Computed values

Within DFT (PBEsol), ordered Hg0.25Zn0.75Se0.5Te0.5 in No. 160 (uniaxial [1-100] strain of +2%) is found to have a frequency of the lowest Γ-point optical mode (negative values denote imaginary frequencies) of 19.88 cm-1.

Within B3LYP, Zr3S4Se2 in No. 12 is found to have a calculated minimum direct energy gap of 1.704 eV.

Sr3Bi2Se4Te2 in R-3m was studied in rVV10, where its ΔHf equals -1.27 eV per atom.

K2YO6Cl in No. 225 was studied in SCAN+rVV10, where its cell volume per atom equals 11.9 Å³ per atom.

Within PET-OMat-S (machine-learned potential), Cu2HgSiS4 in No. 7 is found to have a frequency of the lowest Γ-point optical mode (negative values denote imaginary frequencies) of 36.42 cm-1.

A-type Gd2O3 ((10-10)-plane biaxial strain: -3.6%) was studied in DFT (PBEsol), where its net magnetization equals 2.80 Bohr magnetons per atom.

Within DFT (r2SCAN), Sr2Pt3Ge in No. 166 is found to have a frequency of the lowest Γ-point optical mode (negative values denote imaginary frequencies) of 66.93 cm-1.

AgPbAlTe3 in Cm was studied in DFT (PBEsol), where its cell volume per atom equals 33.2 Å³ per atom.

Within MS-PBEl, TaZrCrMo3 in No. 160 is found to have a cell volume per atom of 16.7 Å³ per atom.

Within DFT (r2SCAN), ordered Sn0.25Si0.75 in No. 166 ((0001)-plane biaxial strain: +3%) is found to have a strain energy of 22.11 meV per atom and a mean in-plane normal stress in the tension-positive convention of 4.749 GPa.

Sc4As3Se in No. 221 was studied in DFT (r2SCAN), where its incompressibility equals 93 GPa.

Within DFT (PBEsol), NbWPt2 in No. 47 (remark: without LO-TO splitting) is found to have a top zone-centre optical mode of 228 cm-1.

ordered K2PdTe0.5Se1.5 in No. 8 was studied in hybrid DFT (HSE06), where its calculated VBM–CBM gap equals 1.42 eV.

Ga2BP3 in No. 156 (+2.4% [0001] uniaxial strain, lateral dimensions fixed) was studied in PET-OMat-S (machine-learned potential), where its strain energy equals 6.638 meV per atom and its uniaxial tensile stress (negative in compression) equals 4.917 GPa.

Within PET-OMAD-S (machine-learned potential), half-Heusler LiInGe is found to have a cell volume per atom of 20.7 Å³ per atom.

Within B3PW91, ZrSnO4 in No. 119 is found to have a calculated VBM–CBM gap of 5.18 eV.

Within HSE06+D3, Sn3ZnO4 in No. 38 ((001)-plane biaxial strain: -2%) is found to have a lattice parameter a of 3.802 angstrom, a lattice parameter b of 7.272 angstrom, a c-axis length of 9.745 angstrom, a volumetric mass density of 5.985 g/cm³, an avg. NN distance rNN of 2.075 angstrom and a distance from zinc to the closest atom in its first coordination shell of 1.975 angstrom.

Within DD-RSH-CAM, LuCuSe2 in No. 166 is found to have a calculated minimum direct energy gap of 3.908 eV.

Zn3TeS2 in No. 24 was studied in DFT (PBEsol), where its incompressibility equals 73 GPa.

Within SevenNet-0 (machine-learned potential), ZnSc2SeS3 in No. 8 is found to have a polycrystalline shear modulus in the Voigt-Reuss-Hill approximation of 12.20 GPa, a Hill Young's modulus EH of 32.38 GPa, a Voigt-Reuss-Hill Poisson ratio ν_VRH of 0.328, a longitudinal wave velocity of the polycrystalline aggregate of 4.026 km/s, a transverse sound velocity vt of the polycrystalline aggregate of 2.039 km/s and a Debye temperature from elastic constants of 227.6 K.

Within DFT (r2SCAN), 2H-SiC in P63mc (-1.5% biaxial strain in the (11-20) plane) is found to have a cell volume per atom of 10.1 Å³ per atom. In the lab, unstrained SiC (P63mc) shows a volume of 10.34 Å³/atom (diffraction).

Within HSE12, Sc3IrIn2Al3 in No. 189 is found to have a calculated VBM–CBM gap of 0.00 eV.

Within DFT (r2SCAN), SrSn4 in I4/mmm is found to have a volumetric mass density of 5.920 g/cm³, an avg. NN distance rNN of 3.062 angstrom, a lattice parameter a of 5.621 angstrom, a c-axis length of 9.988 angstrom and a first-shell ⟨d⟩ at the Sn site of 2.989 angstrom.

ordered Mg0.5Hg0.5O in No. 166 (at a pressure of 4 GPa) was studied in hybrid DFT (HSE06) (remark: doubtful: two programs disagree under PBEsol), where its distance from mercury to the closest atom in its first coordination shell equals 1.972 angstrom and its d_max from Hg to its first coordination shell equals 1.972 angstrom.